| crystal | symmetry | system | lab value | functional | remark | result |
|---|---|---|---|---|---|---|
| Co₃ZrTi₂ | P4/mmm, #123 | using the Hf₂ZrCo₃ cell parameters | - | N12 | - | density of states within about 0.2 eV of the Fermi energy 1.199 states/eV per atom; spin polarisation near the Fermi level -5.79 %; largest on-site spin moment 0.804 μB; magnetocrystalline anisotropy energy E_MCA (positive favors an easy axis) -0.009 meV atom⁻¹; volumetric magnetocrystalline anisotropy K_mc (positive for easy axis, negative for easy plane) -0.100 MJ/m³; orbital moment m_orb of the most strongly magnetic element 0.041 μB |
| ordered Mg₀.₅Zn₀.₅S | P3m1, #156 | - | - | DD-r²SCANH | - | calculated lowest direct band-gap energy E_dir 4.448 eV |
| Sn₂WS₆ | C2/m, #12 | using the WV₂S₆ cell parameters | - | r²SCAN+rVV10 | - | density of states within about 0.2 eV of the Fermi energy 0.450 states/eV per atom |
| Ca₃SrSiGe | P1, #1 | - | - | DFT-r2SCAN | - | volume per atom 29.2 Å³ per atom |
| In₂Os | Fddd, #70 | - | - | PET-OMAD-S (machine-learned potential) | - | Voigt–Reuss–Hill shear modulus 46.54 GPa; Hill Young's modulus E_H 126.4 GPa; isotropic Poisson ratio (VRH) 0.358; polycrystalline longitudinal elastic wave velocity v_l 4.048 km/s; S-wave velocity of the polycrystalline material 1.902 km/s; elastic-constant Debye temperature T_D 242.9 K |
| gold(III) chloride | P2₁/c, #14 | (001) in-plane biaxial strain of +1% | unstrained AuCl3 (P21/c): volume 26.81 Å³/atom (diffraction) | rev-vdW-DF2 | - | volume per atom 26.1 Å³ per atom |
| Al₂AuPd | P3̄m1, #164 | - | - | TM | - | E_form -0.34 eV/atom |
| ZnPb₃Se₂Te₂ | Pmm2, #25 | - | - | DFT-PBEsol | - | E_form -0.39 eV/atom |
| SnHgNa₂S₂Te₂ | Fmm2, #42 | - | - | DFT-HSE06 | - | calculated E_gap 0.71 eV |
| Cr₅V₃ | P4/mmm, #123 | - | - | DFT-r2SCAN | - | density of states within about 0.2 eV of the Fermi energy 0.600 states/eV per atom |
| magnesium metastannate | P4mm, #99 | using the MgTiO₃ cell parameters | - | r²SCAN+D3(BJ) | - | mean NN distance 1.968 Å; average distance from the Sn site to its 5 nearest neighbors 1.962 Å |
| MoTi₅ | P6/mmm, #191 | - | - | MACE-MPA-0 (machine-learned potential) | - | volume per atom 16.6 Å³ per atom |
| Ba2SrY3Ag3Sn3 | Imm2 | - | - | optPBE-vdW | - | density of states within about 0.4 eV of the Fermi energy 0.603 states/eV per atom |
| HfZrW2C4 | P2/m | - | - | PET-OMAD-S (machine-learned potential) | without LO-TO splitting | maximum zone-center phonon frequency (no LO-TO splitting) 705 cm⁻¹ |
| V₂La₃O₇ | I4/mmm, #139 | - | - | DFT-PBEsol | not the ground state; doubtful: differences from other cells or methods may come from unequal k-meshes, smearings or other settings | largest on-site spin moment 0.781 μB |
| AlB₃N₄ | Imm2, #44 | - | - | rev-vdW-DF2 | doubtful | hole effective mass (harmonic mean over directions) 1.123 m₀ |
| Ni₆TiP | P4/mmm, #123 | - | - | DFT-r2SCAN | - | volume per atom 10.9 Å³ per atom |
| PdCoSi₂ | P2₁, #4 | - | - | MACE-MPA-0 (machine-learned potential) | - | E_form -0.45 eV/atom |
| NiPtHf₂Si₄ | Pm, #6 | (001) in-plane biaxial strain of -1.5% | - | DFT-PBEsol | - | volume per atom 14.5 Å³ per atom |
| SnSc₂MgO₆ | P3̄m1, #164 | - | - | evGW0@r²SCAN | - | calculated E_gap 2.89 eV |
| W₂TiHfSi₄ | Pmmm, #47 | - | - | DFT-r2SCAN | - | volume per atom 15.0 Å³ per atom |
| Ba₂Ca₂Hg₂AsPBi₂ | Cm, #8 | - | - | MACE-MPA-0+D3(BJ) (machine-learned potential) | - | bulk elastic modulus 41 GPa |
| Bi₃Ag₄Ca₄Sb | I4mm, #107 | - | - | DFT-HSE06 | - | E_form -0.67 eV/atom |
| PdTa₄ | Fmmm, #69 | using the Ta₄Ni cell parameters | - | TM | - | density of states within about 0.2 eV of the Fermi energy 1.010 states/eV per atom |
| ZnScMg₂ | I4/mmm, #139 | - | - | DFT-r2SCAN | - | E_form -0.20 eV/atom |
| diamond (carbon) | - | - | Poisson's ratio 0.07 (diamond, indenter), Knoop hardness 103 GPa (diamond), longitudinal speed of sound 18.2 km/s (diamond, 298 K), transverse speed of sound 12.3 km/s (diamond, derived from measured elastic constants), Debye temperature 2230 K (diamond, low-temperature value) | DFT-PBEsol | - | isotropic Poisson ratio (VRH) 0.080; H_V (empirical estimate) 79.43 GPa; polycrystalline longitudinal elastic wave velocity v_l 18.02 km/s; S-wave velocity of the polycrystalline material 12.18 km/s; elastic-constant Debye temperature T_D 2225 K |
| PdSn4 | Ccce | +3% biaxial strain in the (001) plane | - | TPSS | doubtful | density of states within about 0.2 eV of the Fermi energy 0.375 states/eV per atom |
| Ni₃CoFe₄ | P4/mmm, #123 | - | - | EAM (force field) | - | lowest zone-center optical phonon frequency (negative if imaginary) 77.62 cm⁻¹ |
| AgAuCl₆ | P312, #149 | - | - | SCAN+rVV10 | - | calculated lowest direct band-gap energy E_dir 0.681 eV |
| Pd₅Re | Cmmm, #65 | - | - | DFT-HSE06 | - | volume per atom 14.7 Å³ per atom |
| HgPb₅S₆ | C2/m, #12 | (001) in-plane biaxial strain of -0.8% | - | DFT-PBEsol | - | total energy per atom referenced to zero strain 0.800 meV atom⁻¹; half-trace of the in-plane stress tensor (compression negative) -0.587 GPa |
| Cr₃Nb₂ | I4/mmm, #139 | - | - | MS-B86bl | doubtful: it includes the strain energy of another functional's geometry | E_form 0.14 eV/atom |